[DFT (PBEsol)] Rb3K3Hg3Te2Se (space group Imm2): volume = 34.6 Å³/atom
[DFT (LDA)] TeO3 (space group R-3c), at 2 GPa: volume = 10.9 Å³/atom; vs expt.: TeO3 (R-3c) at ambient pressure: volume 11.27 Å³/atom (diffraction)
[optB88-vdW] TiW2Pt (space group Ama2): volume = 15.9 Å³/atom
[hybrid DFT (HSE06)] Ni3PdTl8 (space group Pm-3m): volume = 22.4 Å³/atom
[DFT (PBEsol)] ordered Ga0.5Al1.5BSb3 (space group P3m1): volume = 25.3 Å³/atom
[r2SCAN+D3(BJ)] ZnO (space group P3m1): volume = 11.7 Å³/atom; vs expt.: ZnO (P63mc): volume 11.90 Å³/atom (293 K, diffraction)
[SevenNet-l3i5 (machine-learned potential)] PdTl2Br6 (space group Fm-3m): volume = 31.5 Å³/atom
[DFT (r2SCAN)] Mg4ZnO5 (space group R-3m): volume = 9.4 Å³/atom